Computed values

Calculations on Bi2WO6 (Aea2) with GAM yield a hole effective mass (harmonic mean over directions) of 3.959 m0.

Calculations on Ba2Cu3Se2Te2 (I4/mmm, tetragonal) with PET-OMAD-S (machine-learned potential) yield an atomic volume of 26.1 Å^3/atom.

Calculations on ZrIr7 (Fm-3m, cubic) (under uniaxial strain of -2% in the [110] direction) with GFN1-xTB (tight binding) yield an E(ε) − E(0) of 5.665 meV per atom and a σ_uniaxial (tensile > 0) of -5.853 GPa.

With PET-MAD-S 1.6+D3(BJ) (machine-learned potential), we obtain for GaSeS (P-1, triclinic) an atomic volume of 22.6 Å^3/atom.

With r²SCAN, we obtain for TiTaNbN3 (P3m1, trigonal) (under 3 GPa pressure) a density of electronic states g(E) within roughly 0.2 eV on either side of the Fermi level of 0.424 states/eV per atom.

Calculations on LaY5Bi6 (C2/m, monoclinic) with PET-MAD-S 1.6 (machine-learned potential) yield a bulk modulus B0 of 51 GPa.

Calculations on SrNi2SiGe (I4mm, tetragonal) with GGA-PBEsol yield an E_form of -0.58 eV atom⁻¹.

Calculations on Li2MnCl4 (I-4, tetragonal) with PET-OMat-S (machine-learned potential) yield an atomic volume of 24.8 Å^3/atom.

Calculations on SrPdPO6 (P312, trigonal) with GGA-PBEsol yield a C44 of 44.90 GPa, a Poisson's ratio (Hill) of 0.303, a longitudinal wave speed cL in a polycrystal of 6.324 km/s, a S-wave velocity of the polycrystalline material of 3.362 km/s and a Debye temperature from elastic wave velocities of 484.2 K.

Calculations on Cr2NiGe (P4/mmm, tetragonal) with PBEsol+SOC yield a density of electronic states g(E) within roughly 0.2 eV on either side of the Fermi level of 0.860 states/eV per atom.

Calculations on Cu2Sb-type MnAlGe (P4/nmm) (-1% uniaxial strain along [100]) with HSE yield a density of electronic states g(E) within roughly 0.2 eV on either side of the Fermi level of 0.265 states/eV per atom, a spin polarisation in the vicinity of the Fermi level of -14.48 % and a maximum spin magnetic moment on a single atom of 3.827 Bohr magnetons. Measurements on unstrained MnAlGe (Cu2Sb type, P4/nmm) find an ordered moment of 1.7 μB (for Mn, M(I) site).

With DD-RSH-CAM, we obtain for ScB4As5 (I-4, tetragonal) a calculated lowest direct band-gap energy E_dir of 2.326 eV.

Calculations on Si3W2C2N3 (R3m, rhombohedral) (under 16 GPa pressure) with GGA-PBEsol yield an atomic volume of 8.5 Å^3/atom.

With DSH, we obtain for tungsten(IV) sulfide (P-6m2, hexagonal) a calculated Eg of 1.84 eV. In experiments on WS2 (P-6m2), the optical gap is 1.97 eV (film, 1 layer, optical absorption edge).

Calculations on CrNi6Sb (P4/mmm, tetragonal) (under uniaxial strain of -0.8% in the [110] direction) with MACE-MPA-0 (machine-learned potential) yield an atomic volume of 12.1 Å^3/atom.

Calculations on VAg8 (I4/mmm, tetragonal) (spin polarization neglected) with DFT-LDA (remark: doubtful: it includes the strain energy of another functional's geometry) yield a total energy referenced to the ferromagnetically initialised calculation of 307.4 meV per V atom.

With r²SCAN+rVV10, we obtain for TaMoCo5Ru (P4/mmm, tetragonal) (remark: doubtful: a missing or small moment may come from starting with too little spin, or none) an E_form of 0.02 eV atom⁻¹.

Calculations on Zr5Ru4In (P4/mmm) (+2.4% uniaxial strain along [100]) with HSE yield an E(ε) − E(0) of 8.614 meV per atom and a σ_uniaxial (tensile > 0) of 6.128 GPa.

With r²SCAN+rVV10, we obtain for Zr2PdMn3Al2 (P3m1, trigonal) an atomic volume of 17.2 Å^3/atom.

With r²SCAN, we obtain for Nb2TaSiGe5 (C2, monoclinic) a density of electronic states g(E) within roughly 0.2 eV on either side of the Fermi level of 0.356 states/eV per atom, a Hill shear modulus of 122.3 GPa, an aggregate Young's modulus Y (VRH) of 293.2 GPa, a Poisson's ratio (Hill) of 0.199, a longitudinal wave speed cL in a polycrystal of 6.071 km/s and a S-wave velocity of the polycrystalline material of 3.722 km/s.

With HSE12, we obtain for Y3Si (Pm-3m) a density of electronic states g(E) within roughly 0.4 eV on either side of the Fermi level of 0.999 states/eV per atom.

With r²SCAN, we obtain for K2CuAgHf2Se6 (Amm2, orthorhombic) (fixed K2CuAgHf2S6 cell) a median optical excitation energy of 4.404 eV.

With HSE06+D3, we obtain for bromoform (CHBr3) (P63, hexagonal) (under 4 GPa pressure) (remark: doubtful) a hole effective mass (harmonic mean over directions) of 0.914 m0.

With LAK, we obtain for ZrNbW (Imma, orthorhombic) a density of electronic states g(E) within roughly 0.2 eV on either side of the Fermi level of 1.075 states/eV per atom.

Calculations on beta-niobium hemicarbide with r²SCAN yield a calculated Eg of 0.00 eV. Experiment gives NbC0.5 (alloy, orthorhombic) a band gap of 0 eV (a metal, no gap).

Calculations on PdAu5Ag4 (Cmmm, orthorhombic) with vdW-DF3-opt2 yield an E_form of -0.07 eV atom⁻¹.

Calculations on BeHg3S4 (P-43m, cubic) with evGW0@r²SCAN yield a calculated Eg of 1.17 eV.

With HSE, we obtain for C13H11Br2N2Sb (Cm) (at 2 GPa) an atomic volume of 11.5 Å^3/atom. Experiment gives C13H11Br2N2Sb (Cm) at ambient pressure a volume of 12.23 Å³/atom (120 K, diffraction).

With OFR2, we obtain for C2Si3 (Imma, orthorhombic) (under 4.5 GPa pressure) (remark: doubtful) a density of electronic states g(E) within roughly 0.2 eV on either side of the Fermi level of 0.178 states/eV per atom.

With r²SCAN+D3(BJ), we obtain for C10H20N6NiO8S2 (P-1, triclinic) (under 2 GPa pressure) a min. optical phonon freq. at Γ (imag. as negative) of 73.71 cm^-1.

Calculations on Sr2ZrPdO6 (Fm-3m, cubic) with GGA-PBEsol yield a min. optical phonon freq. at Γ (imag. as negative) of -135.4 cm^-1, a ⟨ε∞⟩ of 6.338, a n∞ (orientational average) of 2.517 and a ne − no of 0.000.

Calculations on double perovskite La2FeCoO6 (R-3, rhombohedral) with SCAN yield a maximum spin magnetic moment on a single atom of 3.969 Bohr magnetons.